Calculated properties

Compound  Space group  Functional  Formation energy per atom [eV per atom]  experiment
CuAlS2  P42/m  r2SCAN+D4  -0.8  -
Cu2ZnSnS4  I-42m  HSE06  -0.6  Cu2ZnSnS4 (I-4): formation enthalpy = -467.6 kJ/mol
VAl2  Cmmm, No. 65  HSE06  -0.3  -
Li3Cu  Fm-3m, No. 225  MACE-MPA-0 (machine-learned potential)  0.0  -
Ba4PBiO  I4mm, No. 107  SevenNet-l3i5 (machine-learned potential)  -1.4  -
Sc3SiN  P4/mbm, No. 127  r2SCAN+rVV10  -1.3  -
ordered Mg0.2Cd0.2Zn0.6Se  R3m, No. 160  r2SCAN  -0.9  -
Ti3Ru3IrRh2Al3  Imm2, No. 44  PBEsol  -1.0  -